First-principles data

Formula & Symmetry & System & Method & V/N [A^3/atom] & experiment \\
\hline
Ir-Ga compound IrGa & No. 62 & - & GGA-PBEsol & 15 & IrGa (Pm-3m): volume 13.55 Å³/atom (diffraction) \\
In$_4$Sb$_3$Se & No. 65 & - & r2SCAN meta-GGA & 27 & - \\
Ni3Sn & P63/mmc & at 8 GPa & r2SCAN meta-GGA & 12 & Ni3Sn (P63/mmc) at ambient pressure: volume 12.89 Å³/atom (diffraction) \\
strontium calcium sulfide (SrCaS$_4$) & No. 12 & - & r2SCAN meta-GGA & 25 & - \\
calcium lanthanum niobium oxide (Ca$_2$LaNbO$_6$) & No. 12 & - & SevenNet-0 (machine-learned potential) & 15 & - \\
Ti-Ta-Cu compound Ti$_2$TaCu$_3$ & No. 65 & - & PET-MAD-S 1.6 (machine-learned potential) & 14 & - \\
S$_3$Sc$_3$Se$_3$Y & No. 146 & - & GGA-PBEsol & 23 & - \\
indium sulfide (In$_6$S$_7$) & No. 11 & (001)-plane biaxial strain: +1.5% & GGA-PBEsol & 23 & unstrained In6S7 (P21/m): volume 22.86 Å³/atom (diffraction) \\